Computed values

Calculations on CuMoO4 in Cmcm (+2.4% uniaxial strain along [100]) with HLE16 yield a maximum site-projected spin moment of 0.493 μB.
With HISS, we obtain for FeF2 in I4/mmm a maximum site-projected spin moment of 3.719 μB. As measured, FeF2 (P42/mnm) has an ordered moment of 4.05 μB (for Fe, at a low temperature).
With r2SCAN meta-GGA, we obtain for nickel(II) carbonate in R-3c (-1% [1-100] uniaxial strain) (remark: not the ground state) a maximum site-projected spin moment of 1.703 μB, a total energy per atom referenced to zero strain of 0.768 meV per atom and a uniaxial stress (tension positive) of -2.519 GPa. In experiments on NiCO3 (R-3c), the ordered moment is 1.9 μB (for Ni, at 4.5 K, by neutron diffraction, on a powder).
With WC, we obtain for Co₂BaCl₆ in P-31m a maximum site-projected spin moment of 2.456 μB.